{"compound": "GeN2OSi", "space_group": "No. 9", "method": "WC", "remark": "doubtful: it includes the strain energy of another functional's geometry", "formation energy from the elements [eV atom⁻¹]": -1.12}
{"compound": "(110)-oriented Li2MgTl surface", "space_group": "No. 225", "system": "9.4 Å thin film", "method": "GGA-PBEsol", "N(E) within ~0.2 eV of EF [states/eV per atom]": 0.417}
{"compound": "CuPd3", "space_group": "No. 139", "system": "neutral C interstitial (C_{i}), 32-atom supercell, Pd-rich conditions", "method": "GGA-PBEsol", "formation enthalpy [eV]": 0.78}
{"compound": "HfSeTe", "space_group": "No. 156", "method": "rev-vdW-DF2", "formation energy from the elements [eV atom⁻¹]": -1.08}
{"compound": "(100)-oriented ordered Sr0.5Ca0.5TiO3 surface", "space_group": "No. 121", "system": "10.8 Å thin film", "method": "GGA-PBEsol", "electron affinity [eV]": 3.69}
{"compound": "MoO3", "space_group": "No. 52", "system": "neutral O self-interstitial (O_{i}), 32-atom simulation cell", "method": "HSE", "calculated largest gap near EF [eV]": 2.672, "calculated HOMO-LUMO energy gap ΔEHL [eV]": 2.672, "experiment": "undoped MoO3 (orthorhombic layered, Pnma): band gap = 3.0 eV"}
{"compound": "(110)-oriented S2Ti surface", "space_group": "No. 29", "system": "12.7 Å thin film", "method": "HSE03", "calculated band gap [eV]": 1.24, "experiment": "bulk S2Ti (C6 (CdI2 type), P-3m1): optical gap = 0.7 eV (298 K, near-stoichiometric, slightly Ti-rich)"}
{"compound": "(010)-oriented ordered LiGa0.5Al0.5O2 surface", "space_group": "No. 12", "system": "7.1 Å thin film", "method": "revPBE+D3(BJ)", "valence band maximum below the vacuum level [eV]": 5.68}
{"compound": "(11-20)-oriented AsSbSrZn2 surface", "space_group": "No. 156", "system": "4.3 Å thin film", "method": "r²SCAN", "remark": "doubtful: it includes the strain energy of another functional's geometry", "γ_surf [J/m2]": 0.49}
{"compound": "WMoSe3Te", "space_group": "P3m1", "system": "neutral H interstitial, 24-atom cell", "method": "PBE+D3(BJ)", "maximum host-atom displacement [Å]": 0.048}
{"compound": "wurtzite BeO", "space_group": "No. 186", "method": "GGA-PBEsol", "unit-cell edge length a [Å]": 2.696, "c lattice constant [Å]": 4.377, "experiment": "a = 2.7, c = 4.38 Å (wurtzite)"}
{"compound": "Zr2TiN3", "space_group": "P-3m1", "method": "SevenNet-l3i5 (machine-learned potential)", "formation energy from the elements [eV atom⁻¹]": -1.69}
{"compound": "InSe", "space_group": "No. 160", "system": "free-standing 2D crystal, 1 monolayer", "method": "optB88-vdW", "valence band maximum below the vacuum level [eV]": 6.13}
{"compound": "Zn3Cd2S3Se2", "space_group": "Cm", "method": "r²SCAN", "hole conductivity effective mass (directional harmonic mean) [m₀]": 0.332, "mixing enthalpy with respect to Cm Cd5S3Se2 and Cm Zn5S3Se2 [meV/atom]": 8.877}
{"compound": "(110)-oriented ordered Zr0.5Ti0.5Si2 surface", "space_group": "No. 22", "system": "6.4 Å thin film", "method": "GGA-PBEsol", "electron work function [eV]": 4.04}
{"compound": "CuO2Sn", "space_group": "No. 99", "system": "free-standing 2D crystal, 2 monolayers", "method": "PBE+D3(BJ)", "cleavage energy [J/m2]": 0.39}
{"compound": "CdHgSTe", "space_group": "P3m1", "system": "(11-20) surface, 8.9 Å film", "method": "PBEsol+D3(BJ)", "remark": "doubtful: it includes the strain energy of another functional's geometry", "γ_surf [J/m2]": 0.34}
{"compound": "ordered Sn0.5Si0.5STe0.75Se0.25", "system": "free-standing 2D crystal", "method": "vdW-DF-C09", "remark": "doubtful: it includes the strain energy of another functional's geometry", "formation energy from the elements [eV atom⁻¹]": -0.22}
{"compound": "B2 AlNi", "method": "GGA-PBEsol", "N(E) within ~0.4 eV of EF [states/eV per atom]": 0.426}
{"compound": "Janus SSeSn", "space_group": "No. 156", "system": "free-standing 2D crystal, 2 monolayers", "method": "r²SCAN+rVV10", "hole conductivity effective mass (directional harmonic mean) [m₀]": 0.411}
{"compound": "FeNi3", "system": "(111)-cut slab, around 8 angstroms thick, outermost nickel swapped out for platinum", "method": "GGA-PBEsol", "N(E) within ~0.2 eV of EF [states/eV per atom]": 0.737, "spin polarisation near the Fermi level [%]": -56.54, "maximum spin magnetic moment on a single atom [μ_B]": 2.929}
{"compound": "O4RuTi", "space_group": "No. 113", "system": "neutral vacancy on the Ru sublattice (V_{Ru}), 24-atom supercell, referenced to the pure elements", "method": "revTPSS", "remark": "doubtful: it includes the strain energy of another functional's geometry", "formation enthalpy [eV]": 4.36}
{"compound": "SnGe", "space_group": "F-43m", "system": "(110) surface, 8.6 Å film, hydrogen-capped", "method": "r²SCAN", "calculated direct gap Eg,dir [eV]": 1.126}
{"compound": "MoS4Sn", "space_group": "No. 8", "system": "free-standing 2D crystal, 1 monolayer", "method": "LDA", "N(E) within ~0.2 eV of EF [states/eV per atom]": 0.356}
{"compound": "ordered CdS0.5Se0.5", "space_group": "No. 160", "system": "neutral S self-interstitial (S_{i}), 28-atom simulation cell", "method": "HSE06@PBE", "calculated largest gap near EF [eV]": 1.661, "calculated HOMO-LUMO energy gap ΔEHL [eV]": 1.661}
{"compound": "C4Si3V", "space_group": "No. 156", "system": "neutral vacancy on the Si sublattice (v_{Si}) (site 2 of 3), 32-atom simulation cell", "method": "GGA-PBE", "mean outward relaxation of the nearest neighbours around the defect [Å]": 0.225, "maximum host-atom displacement [Å]": 0.233}
{"compound": "SnSiO4", "space_group": "Pmn21", "method": "HSE", "calculated band gap [eV]": 3.56}
{"compound": "tolbachite (Cl2Cu)", "system": "free-standing 2D crystal, 1 monolayer", "method": "PBE+D3(BJ)", "cleavage energy [J/m2]": 0.21}
{"compound": "Hf2TaC3", "space_group": "I4/mmm", "method": "SevenNet-0 (machine-learned potential)", "lowest q = 0 optical phonon frequency ν_opt (minus sign if imaginary) [cm^-1]": 79.10}
{"compound": "(110)-oriented ClK surface", "system": "11.3 Å thin film", "method": "GGA-PBE", "average nearest-neighbor distance ⟨dNN⟩ [Å]": 3.110, "distance between the top and bottom atomic planes of the slab [Å]": 8.936, "min. internuclear distance [Å]": 3.077}
{"compound": "zinc-blende ZnS", "space_group": "F-43m", "method": "GGA-PBEsol", "unit-cell edge length a [Å]": 5.352, "ρ [g/cc]": 4.221, "average nearest-neighbor distance ⟨dNN⟩ [Å]": 2.318, "mean separation ⟨d⟩ between zinc and its 4 closest neighbors [Å]": 2.318, "experiment": "a = 5.41 Å (cubic, 300 K), density = 4.1 g/cm³ (zinc blende, average for mineral)"}
{"compound": "InAlO3", "space_group": "R32", "method": "GGA-PBEsol", "elastic constant C44 [GPa]": 82.99, "ν (Hill average)": 0.305, "aggregate compressional wave velocity VP [km s⁻¹]": 7.346, "transverse acoustic velocity vT in polycrystalline form [km s⁻¹]": 3.891, "elastic Debye temperature θD [K]": 589.6}